crystal & space group & system & theory & result & experimental value \\
\hline
Mg$_3$Zn$_3$S$_4$Te$_2$ & P3m1 & - & DFT-PBEsol & G$_H$ 17.54 GPa; aggregate Young's modulus Y (VRH) 47.51 GPa; elastic stiffness constant C$_{11}$ 80.74 GPa; elastic stiffness constant C$_{12}$ 41.22 GPa; elastic stiffness constant C$_{13}$ 34.88 GPa; elastic stiffness constant C$_{33}$ 106.3 GPa & - \\
MgSeO$_4$ (magnesium selenate) & I$\bar{4}$ & +1.5% biaxial (001) strain at constant perpendicular cell length & DFT-PBEsol & lowest ω$_{opt}$(Γ) (< 0 if imaginary) 90.34 cm⁻¹; ε$_∞$ (isotropic average) 2.168; directionally averaged long-wavelength refractive index 1.472; birefringence (n$_e$ − n$_o$) 0.004 & - \\
ScInS$_2$ & P6$_3$/mmc & -4.5% biaxial (0001) strain at constant perpendicular cell length & DFT-PBEsol & E$_{strain}$ 38.08 meV/atom; half-trace of the in-plane stress tensor (compression negative) -6.826 GPa & - \\
LiCaRuGa$_3$ & R3m & (0001) plane strained biaxially by -1.5% & DFT-PBEsol & lowest ω$_{opt}$(Γ) (< 0 if imaginary) 107.1 cm⁻¹ & - \\
In$_3$Al$_2$P$_2$Bi$_3$ & R3m & - & DFT (LDA) & ΔE$_f$ 0.0 eV per atom & - \\
CrCo2Al & Fm-3m & +2% biaxial strain in the (001) plane, other dimensions held & DFT-HSE06 & theoretical bandgap 0.0 eV & unstrained CrCo2Al (L2_1, Fm-3m): band gap = 0 eV (metallic, no gap) \\
Ta$_8$ZrNb$_3$ & C2/m & - & DFT-PBEsol & bulk modulus B 186 GPa & - \\
Ba$_2$BiSbO$_6$ & C2/m & - & DFT-r2SCAN & volume 16 Å^3/atom & volume = 15.54 Å³/atom (diffraction) \\